First-principles data

Li$_{2}$Ba$_{2}$ZrS$_{5}$ [C2/m] by r2SCAN → average distance between S and its 2 nearest neighbours 2.459 Å
InGaSb$_{2}$Se$_{2}$Te$_{4}$ [Pm] by LDA → electronic density of states near the Fermi level (within about 0.4 eV) 0.287 states/eV per atom
SrCaMg$_{4}$Zn$_{2}$Sn$_{2}$ [Amm2] by HSE06 → electronic density of states near the Fermi level (within about 0.2 eV) 0.284 states/eV per atom
CuCNTe [R3m] by PET-OMAD-S (machine-learned potential) (remark: without LO-TO splitting) → highest Γ-point phonon frequency 2171 cm^-1
In$_{4}$PAsSb$_{2}$ [P$\bar{4}$m2] by LDA → formation energy -0.12 eV per atom
ordered Cd$_{0.75}$Zn$_{0.25}$Te [Amm2] by PBEsol → lowest zone-center optical phonon frequency (negative if imaginary) 27.72 cm^-1
SrIrGe$_{2}$ [R$\bar{3}$m] by HSE06 (remark: doubtful: it includes the strain energy of another functional's geometry) → formation energy -0.56 eV per atom
MgCd$_{3}$TeS$_{3}$ [Cm] by PET-MAD-S 1.6 (machine-learned potential) → cell volume per atom 26.9 Å3/atom
MgCd3Se3Te [P3m1], on the lattice of MgZn3Se3Te by evGW0@r²SCAN → computed E$_{gap}$ 1.69 eV
tetragonal lead titanate [P4mm], biaxial ε$_{∥}$ = +1.5%, (110) plane by r²SCANh → cell volume per atom 13.3 Å3/atom [experiment: unstrained PbTiO3 (P4mm): volume = 12.67 Å³/atom (158 K, diffraction)]
HfSnSe2Te2 [Pm] by optB88-vdW → electronic density of states near the Fermi level (within about 0.2 eV) 0.300 states/eV per atom
Zr$_{4}$B$_{2}$TeSe [P$\bar{6}$m2] by MACE-MPA-0 (machine-learned potential) → elastic stiffness coefficient c$_{44}$ 107.8 GPa, VRH Poisson's ratio 0.231, polycrystalline longitudinal elastic wave velocity v$_{l}$ 6.306 km/s, polycrystalline shear wave velocity 3.730 km/s, Debye temperature (elastic) 466.2 K
Fe$_{3}$MnB$_{2}$ [Fmm2] by SevenNet-l3i5 (machine-learned potential) (remark: without LO-TO splitting) → highest Γ-point phonon frequency 526 cm^-1
MgCdHgSeTe$_{2}$ [P1] by HSE06 → cell volume per atom 32.4 Å3/atom
Cu2HgSiSSe3 [Cm] by PET-OMAD-S (machine-learned potential) → bulk elastic modulus 69 GPa
MnInAl$_{2}$ [I4/mmm] by HISS → computed E$_{gap}$ 0.00 eV
Ca$_{2}$OPo [P4/nmm] by HSE06 → elastic stiffness coefficient c$_{33}$ 87.41 GPa, elastic stiffness coefficient c$_{44}$ 18.35 GPa, VRH Poisson's ratio 0.299
Ta$_{2}$Nb$_{7}$ [C2/m], biaxial ε$_{∥}$ = -1%, (100) plane by vdW-DF3-opt2 → electronic density of states near the Fermi level (within about 0.2 eV) 1.495 states/eV per atom
4H-ZnS [P63mc], +2% uniaxial strain along [11-20], other dimensions held by PBEsol → ε(0) 9.2 [experiment: unstrained ZnS (F-43m): static permittivity = 8.9 (300 K, oscillator fit to infrared reflectivity)]
AuSi [Immm], constrained to the CuSi lattice by r2SCAN → lowest zone-center optical phonon frequency (negative if imaginary) 33.23 cm^-1
MgRuPb$_{2}$O$_{6}$ [C2/m] by r2SCAN (remark: doubtful) → cell volume per atom 12.3 Å3/atom
TiNbSiC [P$\bar{6}$m2] by r2SCAN → intrinsic resistivity at 300 K 35.4 uOhm cm
YAgSSe [Cmm2], [010] axis strained uniaxially by +0.75% by r²SCAN+D3(BJ)-ATM → computed E$_{gap}$ 1.30 eV
LaAuOSe [P4/nmm] by r2SCAN → formation energy -2.06 eV per atom
Ba$_{2}$TeI$_{2}$ [R$\bar{3}$m] by optB88-vdW → bulk elastic modulus 15 GPa
ZnPt$_{2}$Ga [I4/mmm] by PET-OMat-S (machine-learned potential) → elastic stiffness coefficient c$_{44}$ 47.60 GPa, VRH Poisson's ratio 0.374, polycrystalline longitudinal elastic wave velocity v$_{l}$ 4.011 km/s, polycrystalline shear wave velocity 1.800 km/s, Debye temperature (elastic) 245.9 K
Zn$_{5}$Se$_{3}$STe [Cm] by r2SCAN → ε(0) 9.7
iridarsenite (iridium diarsenide) [P2$_{1}$/c] by vdW-DF-cx → computed direct gap E$_{g}$,dir 0.992 eV
LuScV$_{2}$O$_{8}$ [I$\bar{4}$] by r2SCAN (remark: without LO-TO splitting) → highest Γ-point phonon frequency 840 cm^-1
ErAuCu4 [F-43m] by SevenNet-0 (machine-learned potential) → cell volume per atom 14.9 Å3/atom
Ta2AlC MAX phase [P63/mmc], +2.4% biaxial strain in the (10-10) plane, other dimensions held by HSE06 (remark: without LO-TO splitting) → highest Γ-point phonon frequency 676 cm^-1
NbMo$_{2}$Al$_{9}$ [Fmmm] by SCAN → electronic density of states near the Fermi level (within about 0.4 eV) 0.394 states/eV per atom